Calculated properties

monoclinic Ba1 Bi2 O2 Se3 Sr1 (Cm) / DD-r²SCANH / computed band-gap energy 2.14 eV
tetragonal Ge2 Nb2 Sc1 Y1 (P4mm) / HSEsol / computed band-gap energy 0.00 eV
monoclinic Co4 Lu1 Y3 (Cm), pressurized to 7.5 GPa / r²SCAN+SOC / computed band-gap energy 0.00 eV
cubic Cu1 Ni1 Sc1 Y1 (F-43m) / DFT-HSE06 / computed band-gap energy 0.00 eV
tetragonal Be1 H2 (I-42d) / DFT-PBEsol / computed band-gap energy 3.85 eV
tetragonal Ba2 O6 Sc1 Ta1 (I4/mmm), at the lattice parameters of Ba2YTaO6 / r²SCAN+rVV10 / computed band-gap energy 3.44 eV; vs expt.: unstrained Ba2 O6 Sc1 Ta1 (Fm-3m): band gap = 4.66 eV (powder, diffuse reflectance)
tetragonal PbTiO3 (P4mm), [001], [100] shear strain component = +2.25% / DD-RSH-CAM (remark: doubtful: differences from other cells or methods may come from unequal k-meshes, smearings or other settings) / computed band-gap energy 3.85 eV
cubic Co1 Fe1 Sn1 V1 (F-43m) / AM05 / computed band-gap energy 0.00 eV
cubic Co1 Ga1 Ge1 (F-43m) / vdW-DF3-opt2 / computed band-gap energy 0.00 eV
orthorhombic As1 Ni1 Sc2 (Amm2), -3% (001) biaxial strain / DFT (LDA) / computed band-gap energy 0.00 eV
tetragonal S3 Se1 Sn4 (I4/mmm) / DFT-r2SCAN / computed band-gap energy 0.00 eV; vs expt.: SnS0.75Se0.25 (alloy, orthorhombic, Pnma): smallest direct gap = 1.2 eV (film, UV-Vis transmission)
orthorhombic Hf1 O2 (Pbcn) / DD-RSH-CAM / computed band-gap energy 7.62 eV; vs expt.: Hf1 O2 (amorphous): band gap = 5.7 eV (electron energy loss spectroscopy)
tetragonal Gd1 O4 V1 (P4/nbm), -3% axial strain in the [110] direction / DFT-HSE06 / computed band-gap energy 3.70 eV
rhombohedral Ca1 Li2 Na2 P2 (R-3m), under uniaxial strain of -2.4% in the [1-100] direction, other dimensions fixed / RS-DDH / computed band-gap energy 1.98 eV
monoclinic Al1 As4 B2 Ga1 (Cm), at the lattice parameters of GaAlB2P4 / rev-vdW-DF2 / computed band-gap energy 0.27 eV
cubic C1 In1 Mn3 (Pm-3m) / LDA (VWN) / computed band-gap energy 0.00 eV
orthorhombic Mg2 O7 Si2 Sr1 (Imm2) / DFT-HSE06 / computed band-gap energy 5.60 eV
cubic Hf1 Nb1 (Fd-3m) / DFT-r2SCAN / computed band-gap energy 0.00 eV; vs expt.: Hf1 Nb1 (phase not stated): band gap = 0 eV (a metal, no gap)
rhombohedral In2 O6 Sn1 Zn1 (R3), +2.4% axial strain in the [0001] direction / LDA (VWN) / computed band-gap energy 1.17 eV
orthorhombic Ga3 In1 N4 (Pmm2) / DFT-HSE06 / computed band-gap energy 2.06 eV; vs expt.: In0.25Ga0.75N (alloy, wurtzite, P63mc): band gap = 2.71 eV (film, spectroscopic ellipsometry)
cubic Mg1 Rh2 Ta1 (Fm-3m) / DFT-HSE06 / computed band-gap energy 0.00 eV
hexagonal Au1 La2 Si2 Zn1 (P-6m2) / DFT-HSE06 / computed band-gap energy 0.00 eV
orthorhombic Ge1 Hf1 O8 Ti2 (Imm2) / BEEF-vdW / computed band-gap energy 1.51 eV
orthorhombic Au1 Cu1 Pd2 Sc2 (Amm2) / DFT-PBEsol / computed band-gap energy 0.00 eV
WO2 (R3m) / DFT (LDA) / computed band-gap energy 0.99 eV
orthorhombic Co1 Hf1 Ni1 Zr1 (Amm2), +1% (001) biaxial strain / r²SCAN+rVV10 / computed band-gap energy 0.00 eV
tetragonal Ti2 W1 (I4/mmm) / DFT-r2SCAN / computed band-gap energy 0.00 eV
trigonal C4 Si3 Ti1 (P3m1), pressurized to 2.5 GPa / DD-RSH-CAM / computed band-gap energy 1.72 eV
orthorhombic Co1 Fe1 Si2 Sr1 (F222) / rMS-RPBEl / computed band-gap energy 0.00 eV
monoclinic As1 Cl2 F1 (Cm), pressurized to 1.5 GPa / HSE06+D3(BJ) / computed band-gap energy 4.62 eV
tetragonal Cd4 Se1 Te4 Zn1 (I-4m2), -1.5% (001) biaxial strain / DFT-HSE06 / computed band-gap energy 1.45 eV
tetragonal Bi1 Ca2 K2 Sb1 (P4mm) / DFT-HSE06 / computed band-gap energy 1.75 eV